perovskite-type YRh3B (space group Pm-3m) | r2SCAN+rVV10 (remark: the magnetic order is undecided) | largest site-resolved magnetic moment: 0.18 μ_B | μ0M: 0.08 T | magnitude of the spin polarisation of the Fermi-level density of states: 4 % | magnetic energy difference ΔE = E_other − EFM (lowest-energy other order): 2 meV per magnetic atom
SrCoN (space group Cmcm) | DFT-r2SCAN | largest site-resolved magnetic moment: 1.51 μ_B | μ0M: 0.00 T | magnitude of the spin polarisation of the Fermi-level density of states: 0.00 % | magnetic energy difference ΔE = E_other − EFM (lowest-energy other order): -5 meV per magnetic atom
rhombohedral Ni6Fe3S8 (space group R3m, No. 160) | DFT-r2SCAN (remark: the magnetic order is undecided) | largest site-resolved magnetic moment: 2.92 μ_B | μ0M: 0.05 T | magnitude of the spin polarisation of the Fermi-level density of states: 37 %
tetragonal dibarium nitride (space group I4/mcm, No. 140) | r2SCAN+rVV10 (remark: the magnetic order is undecided) | largest site-resolved magnetic moment: 0.03 μ_B | μ0M: 0.08 T | magnitude of the spin polarisation of the Fermi-level density of states: 3 %
hexagonal KBa2SrTi2Ta2O12 (space group P6_3/mmc, No. 194) | DFT-r2SCAN | largest site-resolved magnetic moment: 0.28 μ_B | μ0M: 0.00 T | magnetic energy difference ΔE = E_other − EFM (lowest-energy other order): -7 meV per magnetic atom
hexagonal Ti3Cr2Ge3 (space group P6_3/mcm, No. 193) | DFT-r2SCAN | largest site-resolved magnetic moment: 2.58 μ_B | μ0M: 0.00 T | magnitude of the spin polarisation of the Fermi-level density of states: 0.00 % | magnetic energy difference ΔE = E_other − EFM (lowest-energy other order): -210 meV per magnetic atom
rhombohedral MgMn(CO3)2 (space group R-3, No. 148) | r2SCAN+U | largest site-resolved magnetic moment: 4.32 μ_B | μ0M: 0.00 T | magnetic energy difference ΔE = E_other − EFM (lowest-energy other order): -1 meV per magnetic atom
rhombohedral NiPdO3 (space group R3c, No. 161) | r2SCAN+U | largest site-resolved magnetic moment: 1.64 μ_B | μ0M: 0.00 T | magnetic energy difference ΔE = E_other − EFM (lowest-energy other order): -32 meV per magnetic atom
TiCl2 (space group Cmcm) | r2SCAN+U+rVV10 (remark: the magnetic order is undecided) | largest site-resolved magnetic moment: 1.40 μ_B | μ0M: 0.00 T
K6MnZrTiO4F8 (space group C2/m) | r2SCAN+rVV10 | largest site-resolved magnetic moment: 4.14 μ_B | μ0M: 0.00 T | magnetic energy difference ΔE = E_other − EFM (lowest-energy other order): -40 meV per magnetic atom
cubic Sc12Ni6Ge (space group Im-3, No. 204) | DFT-r2SCAN | largest site-resolved magnetic moment: 0.02 μ_B | μ0M: 0.03 T | magnitude of the spin polarisation of the Fermi-level density of states: 24 %
rhombohedral Bi2FeGaO6 (space group R3, No. 146) | r2SCANh | largest site-resolved magnetic moment: 3.92 μ_B | μ0M: 0.00 T | magnetic energy difference ΔE = E_other − EFM (lowest-energy other order): -16 meV per magnetic atom
Nb3V3Si2 (space group R32) | DFT-r2SCAN | largest site-resolved magnetic moment: 0.50 μ_B | μ0M: 0.20 T | magnitude of the spin polarisation of the Fermi-level density of states: 55 % | magnetic energy difference ΔE = E_other − EFM (lowest-energy other order): 16.5 meV per magnetic atom
Zr4CoNi (space group I422) | DFT-r2SCAN | largest site-resolved magnetic moment: 0.68 μ_B | μ0M: 0.00 T | magnitude of the spin polarisation of the Fermi-level density of states: 0.00 % | magnetic energy difference ΔE = E_other − EFM (lowest-energy other order): -8 meV per magnetic atom
monoclinic Mn3Ta2O8 (space group C2/c, No. 15) | r2SCAN+U | largest site-resolved magnetic moment: 4.23 μ_B | μ0M: 0.00 T | magnetic energy difference ΔE = E_other − EFM (lowest-energy other order): -29 meV per magnetic atom
monoclinic Cs2Rb8Cr11Te16 (space group Cm, No. 8) | DFT-r2SCAN (remark: the magnetic order is undecided) | largest site-resolved magnetic moment: 3.72 μ_B | μ0M: 0.03 T | magnetic energy difference ΔE = E_other − EFM (lowest-energy other order): -49 meV per magnetic atom
trigonal FeCrF6 (space group P312, No. 149) | r2SCAN+U | largest site-resolved magnetic moment: 4.10 μ_B | μ0M: 0.26 T | magnetic energy difference ΔE = E_other − EFM (lowest-energy other order): -33.3 meV per magnetic atom
cubic FeCo2Be (space group Fm-3m, No. 225) | OFR2 | largest site-resolved magnetic moment: 2.51 μ_B | μ0M: 1.31 T | magnitude of the spin polarisation of the Fermi-level density of states: 16 % | magnetic energy difference ΔE = E_other − EFM (lowest-energy other order): 117 meV per magnetic atom
monoclinic SrLaNbVO6 (space group Pc, No. 7) | r2SCAN+U | largest site-resolved magnetic moment: 2.02 μ_B | μ0M: 0.00 T | magnetic energy difference ΔE = E_other − EFM (lowest-energy other order): -39 meV per magnetic atom
monoclinic AgVS2 (space group Cm, No. 8) | r2SCAN+rVV10 (remark: the magnetic order is undecided) | largest site-resolved magnetic moment: 1.74 μ_B | μ0M: 0.32 T
Mn3FeBi4 (space group P-3m1) | DFT-r2SCAN | largest site-resolved magnetic moment: 4.17 μ_B | μ0M: 0.92 T | magnitude of the spin polarisation of the Fermi-level density of states: 5 % | magnetic energy difference ΔE = E_other − EFM (lowest-energy other order): 45 meV per magnetic atom
cubic manganese dioxide (space group Pa-3, No. 205) | r2SCAN+U | largest site-resolved magnetic moment: 2.63 μ_B | μ0M: 0.00 T | magnetic energy difference ΔE = E_other − EFM (lowest-energy other order): -26 meV per magnetic atom [measured: MnO2 (P42/mnm): ordered moment 2.34 μB (for Mn)]
BaNi2F6 (space group Pnma) | r2SCAN+U | largest site-resolved magnetic moment: 1.74 μ_B | μ0M: 0.00 T | magnetic energy difference ΔE = E_other − EFM (lowest-energy other order): -28 meV per magnetic atom
monoclinic ZnFeOF3 (space group P2_1/m, No. 11) | r2SCAN+U | largest site-resolved magnetic moment: 3.87 μ_B | μ0M: 0.00 T | magnetic energy difference ΔE = E_other − EFM (lowest-energy other order): -90 meV per magnetic atom